First-principles data

[HSE06] BiP9 (space group P21): calculated bandgap energy = 2.24 eV
[HSE06] Ba6 Cu5 Ge4 Li5 Mg1 S24 Si2 (space group P2): calculated bandgap energy = 2.11 eV
[r2SCAN+rVV10] Cu1 Ga3 Se5 (space group P1): calculated bandgap energy = 1.20 eV [experimental value: Cu1 Ga3 Se5 (phase not stated): band gap = 1.8 eV]
[HSE06] Ba15 Ir4 O45 Sc16 (space group P1): calculated bandgap energy = 3.19 eV
[r2SCAN] BeGe2B2O8 (space group I41/acd): calculated bandgap energy = 5.06 eV
[HSE06] Cd1 Mg1 S4 Zn2 (space group Pmm2): calculated bandgap energy = 3.07 eV
[HSE06] Nd16C2O23 (space group P1) (remark: 4f levels left out): calculated bandgap energy = 4.43 eV
[r2SCANh] MgAu2P2S6 (space group C2): calculated bandgap energy = 2.64 eV
[HSE06] O9 Ta2 Zn4 (space group Pbcn): calculated bandgap energy = 5.03 eV
[HSE06] Mg1 O3 Zn2 (space group P31m): calculated bandgap energy = 3.26 eV [experimental value: Mg1 O3 Zn2 (alloy, P63mc): band gap = 3.99 eV (film, optical transmission)]
[r2SCAN] Fe4 Hg2 Ti5 (space group I4/mmm): calculated bandgap energy = 0.00 eV
[HSE06] Ge3 Mg4 O12 Ti1 (space group R-3): calculated bandgap energy = 5.46 eV
[HSEsol] Ca7 Ge1 Sb16 Zn16 (space group C2/m): calculated bandgap energy = 0.56 eV
[r2SCAN+rVV10] Hf1 S6 Zn4 (space group P2/m): calculated bandgap energy = 0.59 eV
[HSE06] Ag1 Ba1 Lu1 Te3 (space group Cmcm): calculated bandgap energy = 1.34 eV
[DD-RSH-CAM with spin-orbit coupling] Ge1 O1 Si3 (space group P3): calculated bandgap energy = 1.20 eV
[HSE06] CaPb2ZnTe2O12 (space group P-3): calculated bandgap energy = 2.76 eV
[DD-r2SCANH with spin-orbit coupling] Ba1 Hg1 S2 (space group Pa-3): calculated bandgap energy = 4.34 eV
[r2SCAN+rVV10] As31 Eu1 In31 S1 (space group R3m): calculated bandgap energy = 0.00 eV
[r2SCANh] Al5 Cu12 In6 S24 Tl1 (space group P1): calculated bandgap energy = 1.49 eV
[HSE06] Te6S3O20 (space group Pm): calculated bandgap energy = 3.36 eV
[r2SCAN+rVV10] B5 S3 Se2 (space group R-3m): calculated bandgap energy = 1.95 eV
[HSE06+D3] Ca1 In2 Se4 (space group Cccm): calculated bandgap energy = 2.43 eV
[HSE06] Nb1 P2 S8 (space group Cmce): calculated bandgap energy = 2.25 eV
[HSE06] BaBe(PO4)F (space group P21/c): calculated bandgap energy = 7.61 eV
[HSE06] Nd2 P1 Rb1 Te2 (space group P-3m1) (remark: 4f levels left out): calculated bandgap energy = 0.71 eV
[r2SCAN] Ag3 P6 Sn5 (space group I-43m): calculated bandgap energy = 0.79 eV
[HSE06] As2 Cu3 Na3 S6 (space group I-43m): calculated bandgap energy = 2.04 eV
[r2SCAN+U] schafarzikite-type CoAs2O4: calculated bandgap energy = 3.00 eV
[HSE06] Bi1 Cs3 O3 (space group I-43m): calculated bandgap energy = 3.85 eV
[r2SCAN+rVV10] Al(NH3)(NH2)F2 (space group Pc): calculated bandgap energy = 5.72 eV
[HSE06] Mn3 O6 W1 (space group R-3): calculated bandgap energy = 2.75 eV